First-principles data

[DFT-PBEsol] lutetium cobalt carbide (LuCoC2) (space group Amm2, no. 38): volume = 11.1 Å^3/atom
[RPBE] LaAu intermetallic (space group Pnma, no. 62): volume = 28.8 Å^3/atom
[DFT-HSE06] Heusler Pd2HfAl: volume = 16.3 Å^3/atom
[optB86b-vdW] barium gadolinium indium telluride (Ba2GdInTe5) (space group Cmc21, no. 36): volume = 36.1 Å^3/atom [measured: volume 35.32 Å³/atom (153 K, diffraction)]
[DFT-r2SCAN] iridarsenite (iridium diarsenide) (space group P21/c, no. 14): volume = 17.6 Å^3/atom [measured: volume 17.34 Å³/atom (diffraction)]
[HSEsol] marcasite-type FeSe2 (space group Pnnm): volume = 15.9 Å^3/atom [measured: volume 16.58 Å³/atom (diffraction)]
[PBE+D3] Hf2Au intermetallic (space group I4/mmm, no. 139): volume = 20.0 Å^3/atom [measured: volume 20.19 Å³/atom (diffraction)]
[rVV10] rutile GeO2 (space group P42/mnm): volume = 9.9 Å^3/atom [measured: volume 9.21 Å³/atom (diffraction)]
[vdW-DF3-opt2] antifluorite sodium selenide: volume = 25.9 Å^3/atom [measured: volume 26.31 Å³/atom (diffraction)]
[revPBE+D3] alpha-iron tetraphosphide: volume = 13.7 Å^3/atom [measured: FeP4 (C2221): volume 14.13 Å³/atom (diffraction)]
[DFT-PBEsol] SmNbO4 (samarium niobate) (space group C2/c, no. 15): volume = 12.7 Å^3/atom
[DFT-PBEsol] Co3O4 (space group Fd-3m): volume = 9.1 Å^3/atom [measured: volume 9.43 Å³/atom (296 K, diffraction)]
[SCAN] Tl4Nb2S11 (space group P-1): volume = 26.4 Å^3/atom [measured: volume 25.44 Å³/atom (diffraction)]
[B3LYP] cubic perovskite BZO: volume = 15.2 Å^3/atom [measured: volume 14.73 Å³/atom (diffraction)]
[DFT-PBEsol] perovskite lanthanum indate: volume = 13.9 Å^3/atom [measured: volume 13.97 Å³/atom (295 K, diffraction)]
[r²SCANh] spinel germanium(IV) nitride: volume = 9.8 Å^3/atom
[DFT-PBEsol] KAg2SbS3 (space group P-1, no. 2): volume = 24.0 Å^3/atom [measured: volume 24.70 Å³/atom (293 K, diffraction)]
[PBE0] 1T-titanium(IV) sulfide: volume = 22.0 Å^3/atom [measured: volume 18.96 Å³/atom (diffraction)]
[BLYP] Tl2Te3 (dithallium tritelluride) (space group Cc, no. 9) (remark: it relaxed far from the starting structure): volume = 45.4 Å^3/atom [measured: volume 32.91 Å³/atom (diffraction)]
[AM05] tetragonal CsAuCl3 perovskite (space group I4/mmm, no. 139): volume = 31.5 Å^3/atom [measured: volume 30.49 Å³/atom (diffraction)]
[r²SCAN+D3] face-centered cubic palladium: volume = 14.7 Å^3/atom [measured: volume 14.75 Å³/atom (diffraction)]
[r²SCAN+D4] cubic GaMo4S8: volume = 17.8 Å^3/atom [measured: volume 17.77 Å³/atom (diffraction)]
[DFT-r2SCAN] CsCl-type YRh: volume = 19.9 Å^3/atom [measured: volume 19.77 Å³/atom (diffraction)]
[DFT-PBE] OsSb2 (space group Pnnm): volume = 22.1 Å^3/atom [measured: volume 21.24 Å³/atom (298 K, diffraction)]
[HSEsol] K2EuGeSe5 (space group P21/c): volume = 28.4 Å^3/atom [measured: volume 29.22 Å³/atom (167 K, diffraction)]
[PET-OMATPES (a learned potential that was trained on r²SCAN), at its own relaxed structure and not DFT's] zinc-blende cuprous fluoride: volume = 13.6 Å^3/atom
[optB88-vdW] C15 NbCr2: volume = 13.9 Å^3/atom [measured: volume 14.13 Å³/atom (diffraction)]
[HSE06+D3] CuAu-type NbIr: volume = 15.1 Å^3/atom [measured: volume 15.66 Å³/atom (diffraction)]
[DFT-r2SCAN] HfAu2 intermetallic (space group I4/mmm, no. 139): volume = 18.4 Å^3/atom
[vdW-DF2] 1T-titanium diselenide: volume = 24.9 Å^3/atom [measured: volume 21.60 Å³/atom (diffraction)]
[MS2] BiTeCl (bismuth telluride chloride) (space group P63mc, no. 186): volume = 34.4 Å^3/atom
[B3LYP] cesium mercury sulfide (Cs2Hg6S7) (space group P42nm, no. 102): volume = 30.4 Å^3/atom [measured: volume 27.62 Å³/atom (215 K, diffraction)]